First-principles data

LaVO4 [I41/a] by r²SCAN+U → calculated band-gap energy 3.55 eV; vs experiment: LaVO4 (monoclinic monazite, P21/c): band gap = 3.5 eV (powder)